With DFT-PBEsol, we obtain for SnMgO₃ (R32) an electron effective mass m* of 0.26 m_0. With MACE-MPA-0 (machine-learned potential), we obtain for DyLiPCl (R3m) (remark: doubtful: it includes the strain energy of another functional's geometry) a formation enthalpy of -1.47 eV/atom. With DFT-PBE, we obtain for MoP (P-6m2) (remark: without LO-TO splitting) a highest phonon wavenumber at q = 0 (without LO–TO splitting) of 399 cm^-1. Experimentally, it has a highest zone-centre phonon of 409 cm⁻¹ (single crystal, Raman at room temperature). With DFT-PBEsol, we obtain for BaSrHfZrO6 (Pmmm) (+1% uniaxial strain along [001], other dimensions held) an average nearest-neighbor distance of 2.244 Å, a distance from oxygen to the closest atom in its first coordination shell of 2.071 Å and a d_max from O to its first coordination shell of 2.089 Å. With GW (G₀W₀@PBE), we obtain for rhombohedral GeSe (R3m) a calculated VBM–CBM gap of 0.55 eV. In the lab, GeSe (orthorhombic, Pnma) shows a band gap of 1.14 eV (single crystal). Calculations on Co₁₀B₄CTe (I422) with MACE-MPA-0 (machine-learned potential) yield a second-order elastic constant C44 of 63.22 GPa. Calculations on β-Zr₂N₂S (+3% uniaxial strain along [1-100], other dimensions held) with DFT-r2SCAN yield an electron effective mass m* of 0.44 m_0. Calculations on Al₂ScBiO₆ (I-42m) with mBJ yield a calculated VBM–CBM gap of 3.60 eV. With PBEsol+D3(BJ), we obtain for γ-CuI (remark: doubtful) an arithmetic mean of the Voigt and Reuss shear moduli of 16.24 GPa, a Young's modulus E in the Hill approximation of 45.37 GPa, a second-order elastic constant C11 of 85.71 GPa, a second-order elastic constant C12 of 67.43 GPa, a second-order elastic constant C44 of 23.85 GPa and a Poisson's ratio from the Hill-averaged bulk and shear moduli of 0.397. As measured, it has a C11 of 45.1 GPa (sphalerite), a C12 of 30.7 GPa (sphalerite) and a C44 of 18.2 GPa (sphalerite). With DFT-PBEsol, we obtain for Al₈P₅As₃ (Pm) (remark: doubtful: it includes the strain energy of another functional's geometry) a formation enthalpy of -0.51 eV/atom. Calculations on 6H-SiC (started as P63mc (form 2)) with GW (G₀W₀@PBE) yield a calculated VBM–CBM gap of 2.90 eV. Experiment gives it a band gap of 3.02 eV (6H). Calculations on tetragonal TiPbO₃ (P4mm) with DFT-HSE06 yield a calculated E_g^dir of 3.557 eV. With PBE+D3(BJ), we obtain for LaGaTe3 (P3m1) a min. optical phonon freq. at Γ (imag. as negative) of 25.41 cm^-1. Calculations on a 2D slab of WS₂ (+2% biaxial strain in its plane) with DFT-PBEsol yield an electron affinity (EA) of 4.17 eV. Calculations on AlSrLi₃Te₄ (P-43m) (+1% biaxial strain in the (001) plane) with DFT-PBE yield an electron effective mass m* of 0.31 m_0. With DFT-PBEsol, we obtain for MoNb (Cmmm) a min. optical phonon freq. at Γ (imag. as negative) of 195.6 cm^-1. Calculations on Al₂BiLaO₆ (P4/mmm) with DFT (LDA) yield a second-order elastic constant C33 of 377.4 GPa and a second-order elastic constant C44 of 158.1 GPa. With r2SCAN+rVV10, we obtain for InGe₂SbTe₅ (P3m1) a formation enthalpy of -0.15 eV/atom. Calculations on InPb4Te5 (I4/mmm) (-3% uniaxial strain along [100], other dimensions held) with DFT-PBEsol yield a strain energy per atom of 7.466 meV/atom and an applied uniaxial stress (σ > 0 for tension) of -2.539 GPa. Calculations on a 2D slab of Mo₂SSe₃ (+1.5% uniaxial strain along a shortest lattice vector) with HSE06@PBE (remark: doubtful) yield an electron affinity (EA) of 3.33 eV. With optB88-vdW, we obtain for GaInPAs (Pm) (+2.4% biaxial strain in the (100) plane, other dimensions held) a strain energy per atom of 10.74 meV/atom and a mean biaxial stress (tension positive) of 2.732 GPa. With DFT-PBEsol, we obtain for Co₂GeSi (P2₁) (-1.2% uniaxial strain along [001]) (remark: without LO-TO splitting) a highest phonon wavenumber at q = 0 (without LO–TO splitting) of 427 cm^-1. With DFT-r2SCAN, we obtain for InPS₄ (I-4) (+1.5% biaxial strain in the (100) plane) a static dielectric constant of 8.4. With WC, we obtain for CuPt-ordered GaInP₂ (R3m) (+1.5% uniaxial strain along [0001], other dimensions held) an electron effective mass m* of 0.06 m_0. When GaInP2 (partially ordered, R3m) is measured, the electron mass is 0.08 m_e (film, from linear shift of interface free-electron to acceptor line in GaAs/GaInP2 heterostructure, magneto-photoluminescence). With PBE+D3, we obtain for K₅RbCl₆ (C2/m) (+2.25% biaxial strain in the (100) plane) a V/N of 34.5 Å^3/atom. Calculations on Ga₅P₂As₃ (Imm2) (+2% uniaxial strain along [010], other dimensions held) with DFT-PBEsol yield an average nearest-neighbor distance of 2.401 Å, a distance from gallium to the closest atom in its first coordination shell of 2.380 Å and a d_max from Ga to its first coordination shell of 2.476 Å. Calculations on Os₂ReYSi₂ (Cmmm) with PET-OMat-S (machine-learned potential) yield a B_0 of 214 GPa. With DFT-r2SCAN, we obtain for Sn₂CoNa₂O₆ (Fdd2) a magnetization M of 0.27 μB/atom. Calculations on Ge2Ga2O5 (P-3m1) (at 1.5 GPa) with DFT (LDA) yield an electron effective mass m* of 0.95 m_0. Calculations on Pt₂S₂SeTe (Cm) (-2% uniaxial strain along [010]) with PBE+D3(BJ) yield a d_max from S to its first coordination shell of 2.494 Å and a mean ε_trans of 0.865 %. Calculations on TaMo₂WTe₈ (Pm) (on the lattice of WMo2VTe8) with rev-vdW-DF2 yield a DOS near E_F (about ±0.4 eV) of 0.366 states/eV per atom. With DFT-PBEsol, we obtain for GeBiInTe₄ (I-4m2) (at 4 GPa) a V/N of 30.0 Å^3/atom.